According to DFT (r2SCAN), W3Fe7Si2 in P3m1, no. 156 has a volumetric mass density of 11.13 g/cm3, an energy relative to the most stable decomposition products of 50 meV/atom, a cohesive energy of 5.60 eV per atom and a density of states at the Fermi energy of 0.53 per eV per atom.
According to DFT (r2SCAN), BaZnPtTe3 in P2/m, no. 10 has a formation energy from the elements of -1.0 eV per atom.
According to DFT (r2SCAN), MgF2 in P6_3/mmc, no. 194 (no spin) has a volume of 10 A^3/atom. In experiments on MgF2 (P42/mnm), the volume is 10.87 Å³/atom (diffraction).
According to DFT (r2SCAN), MnScN2 in P3m1, no. 156 has a volume of 12 A^3/atom.
According to r2SCAN+rVV10, MgMnCo3Ge in P6_3mc, no. 186 has a formation energy from the elements of -0.1 eV per atom.
According to DFT (r2SCAN), Sr5P2O2 in Pbcm, no. 57 has a computed energy gap of 1.6 eV.
According to r2SCAN+rVV10, LiFeSe2 in P3m1 has a compression modulus of 38 GPa.
At the r2SCAN+U+rVV10 level, FeSb3O6 in Pc, no. 7 shows a computed smallest direct band-gap energy E_g,dir of 1.70 eV.
At the DFT (r2SCAN) level, TlPd2TiO5 in P21/c shows a volume of 13 A^3/atom.
At the r2SCAN+U level, CoWO4(CO2) in Pc, no. 7 shows a site magnetic moment (max.) of 2.61 μ_B, a net magnetization of 0.00 T and an energetic preference for ferromagnetism over the lowest-lying alternative ordering of -5 meV per magnetic atom.
At the HSE06+D3 level, CsLiMn2P2 in P4/nmm, no. 129 shows a volume of 21 A^3/atom.
At the r2SCAN+rVV10 level, Ru2VO7 in P-1, no. 2 shows a formation energy from the elements of -1.6 eV per atom.
According to r2SCAN+rVV10, Au2Sn2O3 in P21/c has a computed energy gap of 0.0 eV.
According to DFT (r2SCAN), BaLa2Ga2As4 in Pc, no. 7 has a volumetric mass density of 5.65 g/cm3 and a cohesive energy of 4.25 eV per atom.
At the DFT (r2SCAN) level, Ga4AlAs5 in R3m, no. 160 shows a formation energy from the elements of -0.5 eV per atom.
At the DFT (r2SCAN) level, BaGa5Si3 in P4/nmm shows a volumetric mass density of 4.69 g/cm3, an energy relative to the most stable decomposition products of 168 meV/atom, a cohesive energy of 3.47 eV per atom and a density of states at the Fermi energy of 0.24 per eV per atom.
At the DFT (r2SCAN) level, NbMn4P2 in P4_2/mnm, no. 136 shows a formation energy from the elements of -0.5 eV per atom.
According to DFT (r2SCAN), BaCr2Te4 in C2/m has a volume of 30 A^3/atom.
According to r2SCAN+rVV10, Cu4WSe5 in P2/c has a volume of 21 A^3/atom.
According to DFT (r2SCAN), MgMoN2 in P-6m2, no. 187 has a compression modulus of 258 GPa.
At the r2SCAN+rVV10 level, IrSF in Pmn2_1, no. 31 shows a volumetric mass density of 9.20 g/cm3, an energy relative to the most stable decomposition products of 98 meV/atom and a cohesive energy of 4.76 eV per atom.
At the r2SCAN+U level, elpasolite Rb2NaCrF6 shows a volumetric mass density of 4.04 g/cm3 and an energy relative to the most stable decomposition products of -57 meV/atom.
At the DFT (r2SCAN) level, Mn2SbAs in P-6m2, no. 187 shows a volumetric mass density of 6.49 g/cm3, an energy relative to the most stable decomposition products of 38 meV/atom, a cohesive energy of 3.27 eV per atom and a density of states at the Fermi energy of 0.42 per eV per atom.
At the DFT (r2SCAN) level, Mn4GaGe3 in R3, no. 146 shows a modulus of elasticity in shear of 46 GPa and a Young's modulus E of 116 GPa.
According to DFT (r2SCAN), Zn2ZrO4 in Pbca has a computed energy gap of 3.1 eV.
At the DFT (r2SCAN) level, AuInGa2O6 in Cm, no. 8 shows a formation energy from the elements of -1.4 eV per atom.
According to DFT (r2SCAN), monoclinic CuNb2O6 in P21/c has a formation energy from the elements of -2.4 eV per atom.
According to r2SCAN+U, BeMnO2 in I-42d has a formation energy from the elements of -2.4 eV per atom.
At the r2SCAN+rVV10 level, Cs2Cd3S6 in C2/c, no. 15 shows a modulus of elasticity in shear of 10 GPa and a Young's modulus E of 27 GPa.
At the a learned potential, on a structure that the potential relaxed and DFT didn't level, BiF3 in Imm2, no. 44 shows a volume after relaxation with a machine-learning interatomic potential instead of DFT of 14.40 A^3/atom, an E_f (MLIP energy and geometry, not DFT-relaxed) of -2.335 eV per atom and a MLP-predicted formation energy with respect to competing phases for a structure relaxed by the MLP only, without DFT of 39 meV/atom. When BiF3 (Fm-3m) is measured, the volume is 12.10 Å³/atom (295 K, diffraction). When BiF3 (phase not stated) is measured, the formation enthalpy is -887 kJ/mol (298 K).
According to r2SCAN+rVV10, Zn9Be2Mn2As2Te10 in P-4m2, no. 115 has a compression modulus of 56 GPa.
According to r2SCAN+rVV10, LaGeO2(PO4) in P-1 has a formation energy from the elements of -2.8 eV per atom.